BaCaO6Zr2 in P4/mmm was studied in SevenNet-l3i5 (machine-learned potential), where its volume equals 14.9 Å³ per atom.
SnSi3 in P3m1 was studied in PET-OMAD-S (machine-learned potential), where its volume equals 23.1 Å³ per atom.
Lu2InGaSe6 in P-6m2 (at 1.5 GPa) was studied in PET-OMAD-S+D3(BJ) (machine-learned potential), where its volume equals 24.9 Å³ per atom.
La2O5Re in I4/m was studied in PET-OMAD-S (machine-learned potential), where its volume equals 15.2 Å³ per atom.
AlAs2Ga in C222 was studied in DFT (PBE), where its volume equals 23.8 Å³ per atom.
Within SevenNet-l3i5 (machine-learned potential), O2SnZn in Imma (at 6 GPa) is found to have a volume of 15.4 Å³ per atom.
Within r2SCAN meta-GGA, cubic perovskite AgNbO3 is found to have a volume of 12.4 Å³ per atom. Measurements on AgNbO3 (Pbcm) find a volume of 12.15 Å³/atom (292 K, diffraction).
SSe7W4 in P3m1 (biaxially strained by +1% in the (0001) plane) was studied in GFN1-xTB (tight binding), where its volume equals 18.9 Å³ per atom.
Within DFT-LDA, Ga5AlP6 in P31m is found to have a volume of 19.8 Å³ per atom.
Within SCAN, Al2LiPd in Fm-3m (at 5 GPa) is found to have a volume of 13.2 Å³ per atom. In the lab, Al2LiPd (Fm-3m) at ambient pressure shows a volume of 13.81 Å³/atom (diffraction).
Within MACE-MPA-0 (machine-learned potential), WIrO4 in Pmmm (-1% uniaxial strain along [100]) (remark: doubtful: it relaxed to a cell whose proportions differ from the given one's by over 8%) is found to have a volume of 11.7 Å³ per atom.
Within r2SCAN meta-GGA, zinc-blende AlSb is found to have a volume of 29.6 Å³ per atom. Measurements on it find a volume of 28.86 Å³/atom (diffraction).
Within PET-MAD-S 1.6 (machine-learned potential), B2InO6Sc in R-3 is found to have a volume of 10.2 Å³ per atom.
Within DFT-LDA, CuAu-ordered AlGaN2 in P-4m2 is found to have a volume of 10.9 Å³ per atom.
Sr2SbNbO6 in Pmm2 was studied in DFT (PBEsol), where its volume equals 16.7 Å³ per atom.
HfZr2TiS8 in P-42m was studied in MACE-MPA-0 (machine-learned potential), where its volume equals 20.3 Å³ per atom.
Al2BaO6Sn in P4/mmm was studied in DFT (PBE), where its volume equals 11.1 Å³ per atom.
Within DFT-LDA, 2H-I2Pb (biaxially strained by -1.5% in the (0001) plane) is found to have a volume of 38.5 Å³ per atom. As measured, unstrained I2Pb (P-3m1) has a volume of 41.79 Å³/atom (diffraction).
Within DFT (PBE), BiGe2SbSe4Te in Cm is found to have a volume of 29.5 Å³ per atom.
BiS2Tl in R-3m was studied in PET-MAD-S 1.6 (machine-learned potential), where its volume equals 27.4 Å³ per atom. In the lab, it shows a volume of 26.59 Å³/atom (295 K, diffraction).
LaBiCuS4 in I4mm (at 15 GPa) was studied in DFT (PBEsol), where its volume equals 17.9 Å³ per atom.
BaBiNaNbO6 in F-43m was studied in CHGNet 0.3.0 (machine-learned potential), where its volume equals 15.3 Å³ per atom.
Within DFT-LDA, zinc-blende TeZn (biaxially strained by +1.2% in the (001) plane) is found to have a volume of 27.0 Å³ per atom. When unstrained TeZn (F-43m) is measured, the volume is 28.08 Å³/atom (diffraction).
Within r2SCAN meta-GGA, La2CH2 in I-4m2 is found to have a volume of 26.3 Å³ per atom.